1. yellow HgI2 [Cmc21], scheme: MBD-FI, parts: molecules: PBE+MBD-FI volume from PBE with the MBD-FI many-body dispersion correction 42.33 Å3/atom, lattice energy E_latt (PBE+MBD-FI) 64.2 kJ mol⁻¹; vs measured: volume 40.75 Å³/atom (diffraction)
2. rhombohedral YOCl, scheme: MBD-FI, parts: layers: PBE+MBD-FI volume from PBE with the MBD-FI many-body dispersion correction 18.99 Å3/atom, exfoliation energy E_exf calculated with PBE+MBD-FI 12.0 meV Å⁻²; vs measured: YOCl (P4/nmm): volume 16.75 Å³/atom (diffraction)
3. NbClF3 [C2/m], scheme: MBD-FI, parts: chains: PBE+MBD-FI volume from PBE with the MBD-FI many-body dispersion correction 17.76 Å3/atom, binding energy of chains in PBE+MBD-FI 108 meV/Å
4. demicheleite-(Cl) (BiSCl) [Pnma], scheme: MBD-FI, parts: chains: PBE+MBD-FI volume from PBE with the MBD-FI many-body dispersion correction 26.94 Å3/atom, binding energy of chains in PBE+MBD-FI 227 meV/Å; vs measured: volume 25.79 Å³/atom (diffraction)